First-principles data

r²SCAN+D3(BJ) run on ZnAl₂SeTe₃ (space group P1), neutral vacant zinc site, 35 atoms per supercell finished: largest spin moment on one atom = 0.313 μB
r²SCAN+D3(BJ) run on W3VS7Se (space group Pm), neutral V-on-W antisite (next to 4 S and 2 Se), 24-atom cell, from the pure elements finished: formation energy = -0.12 eV
GGA-PBEsol run on Hf3ZrCo4Ni4In4 (space group P-43m) finished: density of states within about 0.4 eV of the Fermi level = 0.788 states/eV per atom, spin polarisation near the Fermi level = -9.89 %, largest spin moment on one atom = 0.546 μB, energy of mixing from HfCoNiIn and ZrCoNiIn in the F-43m structure = 0.156 meV/atom
BEEF-vdW run on Sc₄BBrCl₄ (space group C2/m), neutral vacant chlorine site (4-fold site), vs. pure elements, 30 atoms/cell (remark: doubtful: it includes the strain energy of another functional's geometry) finished: formation energy = 4.31 eV
PET-OMAD-S (machine-learned potential) run on ZrAgAl (110) (space group Cmcm), 9.1 Å thick film finished: surface energy = 1.73 J/m²
HSE run on In4GaAs5 (space group Cm) finished: theoretical widest gap near the Fermi level = 0.338 eV, theoretical gap between filled and empty levels = 0.338 eV [experiment: In0.8Ga0.2As (alloy, zinc blende, F-43m): band gap = 0.56 eV (film, 77 K, photoluminescence)]
PET-OMat-S (machine-learned potential) run on TiBi₂ (010) (space group Fddd), 5.1 Å thick film finished: surface energy = 0.62 J/m²
HSE06@PBE run on monoclinic AlNbO₄ (001), 12.3 Å thick film finished: theoretical band gap = 5.32 eV
r²SCAN run on ZrNbSn (001) (space group I4/mmm), 15.4 Å thick film finished: work function = 3.53 eV
HSE run on RuCuO4, (010) film, about 9 Å thick ({100} on the underlying tetragonal axes) finished: work function = 6.79 eV
r²SCAN run on ZrTiCu (100) (space group P4/nmm), 6.1 Å thick film finished: surface energy = 2.12 J/m²
HSE run on ScNbCo2Sb2 (space group Pmn21), (110) surface, 11.3 Å film finished: theoretical smallest direct gap = 0.732 eV
HSE run on CoCr2Te4, (001) film, about 12 Å thick (on the ordered crystal's own axes), with Se for the outermost Te finished: net magnetic moment = 1.02 μB per atom
LDA run on Cd₄ZnSeTe₄ (010) (space group Cm), 6.7 Å thick film (remark: doubtful: it includes the strain energy of another functional's geometry) finished: surface energy = 0.45 J/m²
LDA run on ZrTa₂WC₄ (space group C2/m) (remark: doubtful: it includes the strain energy of another functional's geometry) finished: formation energy = -0.55 eV per atom
r²SCAN run on Fe8Co6MnNi (space group Fmmm) finished: density = 8.236 g/cm³, mean distance to the nearest neighbour = 2.450 Å, lattice constant a = 5.692 Å, lattice constant b = 8.045 Å, lattice constant c = 16.10 Å, mean distance from Ni to its 14 nearest neighbours = 2.634 Å
r²SCAN run on UPb₂ (100) (space group Cmmm), 4.5 Å thick film (remark: doubtful: it includes the strain energy of another functional's geometry) finished: surface energy = 0.79 J/m²
r²SCAN+D3(BJ) run on Zr₂PS₂ (space group R-3m), substitutional nitrogen on the sulfur site, 1 in every 14 substituted finished: lattice constant a = 3.670 Å, lattice constant c = 26.70 Å, mean distance from the doped site to its 3 nearest neighbours = 2.064 Å, change in volume per atom = -0.148 %
BEEF-vdW run on Hf₂GeN (space group P6₃/mmc) finished: density of states within about 0.2 eV of the Fermi level = 0.354 states/eV per atom
r²SCAN+D3(BJ) run on AlICl₆ (space group P2₁), substitutional bromine on the iodine site, 1 in every 6 substituted finished: substitution energy = 1.21 eV
GGA-PBEsol run on 3R β-CuCNS (space group R3m), Mo substituting for Cu, 1 in 8 finished: substitution energy = 3.21 eV
GGA-PBEsol run on NbVMn₂ (space group P4/mmm) finished: bulk modulus = 247 GPa
HSE run on CoO₈Cl₂, substitutional bromine on the chlorine site in a sheet, 1 in every 6 substituted (remark: doubtful) finished: ionization potential = 9.34 eV
optPBE-vdW run on Zr₃Ti₃Ge₂Si (space group P-62m) (remark: doubtful: it includes the strain energy of another functional's geometry) finished: formation energy = -0.76 eV per atom
WC run on CsRbNa₄As₂ (space group Pmm2) (remark: doubtful: the gap is so narrow that the bands may be crossed or inverted) finished: theoretical band gap = 0.06 eV
HSE run on SrPbSe₂ (110) (space group P4/mmm), 15.4 Å thick film finished: ionization potential = 4.52 eV
LDA run on TiSn₄S₅Se₅, neutral sulfur-on-selenium antisite (site 5 of 5) in a sheet, vs. pure elements, 30 atoms/cell (remark: doubtful: it includes the strain energy of another functional's geometry) finished: formation energy = -0.30 eV
LDA run on CsKPdH₂ (space group I4mm) finished: theoretical smallest direct gap = 1.142 eV
LDA run on Ba₂Pd₃AgIn₄ (space group C222), neutral vacant palladium site (4-fold site), 30 atoms per supercell finished: density of states within about 0.4 eV of the Fermi level = 0.616 states/eV per atom
r²SCAN run on LaYSeS (space group R3m), (11-20) surface, 12.1 Å film finished: density of states within about 0.2 eV of the Fermi level = 0.477 states/eV per atom
r²SCAN run on Ga₃PAsSb (space group P-4m2), substitutional tin on the arsenic site, 1 in every 4 substituted (remark: doubtful) finished: net spin moment of the cell = 0.111 μB, largest spin moment on one atom = 0.017 μB
HSE run on MgHg₄S₃Se₂ (space group F222) finished: theoretical band gap = 0.82 eV